DFT results

Calculations on NdCu2GeP (I4mm) with DFT (PBEsol) yield a V/N of 16 Å^3/atom.

Calculations on HfScCu2Si2 (P2_1/m) (-2.4% biaxial strain in the (100) plane) with r2SCAN meta-GGA yield a V/N of 15 Å^3/atom.

With DFT (PBEsol), we obtain for Hf8Co (I4/mmm) a V/N of 20 Å^3/atom.

Experimentally, Li2RhGa (F-43m) has a volume of 13.72 Å³/atom (diffraction). Calculations on Li2RhGa (F-43m) with HSE12s yield a V/N of 13 Å^3/atom.

With DFT (PBEsol), we obtain for SrVO2H (P4/mmm) a V/N of 11 Å^3/atom.

Calculations on Ge2SnSiO8 (Pmmm) (-1% uniaxial strain along [001]) with r2SCAN meta-GGA yield a V/N of 10 Å^3/atom.

Calculations on PbGe2SeTe2 (I4/mmm) with DFT (PBEsol) yield a V/N of 27 Å^3/atom.

With r2SCAN meta-GGA, we obtain for AgRu2Al3In (Amm2) (+3.6% biaxial strain in the (001) plane) a V/N of 16 Å^3/atom.

As measured, unstrained ZrO2 (Pca21) has a volume of 11.28 Å³/atom (diffraction). With PET-MAD-S 1.6 (machine-learned potential), we obtain for polar orthorhombic zirconia (-1.5% biaxial strain in the (010) plane) a V/N of 11 Å^3/atom.

In experiments on Tl2MnSnTe4 (I-42m), the volume is 31.72 Å³/atom (175 K, diffraction). Calculations on Tl2MnSnTe4 (I-42m) with DFT (PBEsol) yield a V/N of 30 Å^3/atom.

With HSEsol, we obtain for MnCrB4 (P6/mmm) (remark: doubtful) a V/N of 8 Å^3/atom.

In experiments on ZrRuSi (P-62m), the volume is 15.78 Å³/atom (diffraction). With MACE-MPA-0 (machine-learned potential), we obtain for ZrRuSi (Pnma) a V/N of 16 Å^3/atom.

Calculations on ordered Hf0.5Ti0.5Pd2 (Pmma) with r2SCAN meta-GGA (remark: doubtful: it relaxed to a cell whose proportions differ from the given one's by over 8%) yield a V/N of 16 Å^3/atom.

Calculations on V4TiC5 (R-3m) with HSE06 hybrid DFT yield a V/N of 9 Å^3/atom.

With SevenNet-l3i5 (machine-learned potential), we obtain for MgPb3Sn2Se6 (P3m1) (+1% uniaxial strain along [11-20]) a V/N of 28 Å^3/atom.

Calculations on MgZn2InGaO6 (Pm) (+0.5% biaxial strain in the (001) plane) with DFT (PBEsol) yield a V/N of 12 Å^3/atom.

Experimentally, Li4TeO5 (P-1) has a volume of 9.12 Å³/atom (diffraction). With DFT (PBEsol), we obtain for Li4TeO5 (I4/m) a V/N of 9 Å^3/atom.

Calculations on BaAu2SiS3Se (P1) (P1 order with 50% unlike pairs) with HSE06 hybrid DFT yield a V/N of 26 Å^3/atom.

With PET-OMAD-S (machine-learned potential), we obtain for Mg2Pt4B (Cmmm) (at 3 GPa) a V/N of 14 Å^3/atom.

Calculations on Ca2VO4 (I4/mmm) with MACE-MPA-0 (machine-learned potential) yield a V/N of 12 Å^3/atom.

Calculations on Cd2BiSbO6 (R-3) with r2SCAN meta-GGA yield a V/N of 14 Å^3/atom.

When TiS2 (P-3m1) is measured, the volume is 18.96 Å³/atom (diffraction). With vdW-DF2, we obtain for titanium disulfide (C2/m) a V/N of 24 Å^3/atom.

With N12, we obtain for Ga2ScAl3N4P2 (Cm) a V/N of 14 Å^3/atom.

With DFT-LDA, we obtain for La2Pt3Ag3 (Amm2) a V/N of 20 Å^3/atom.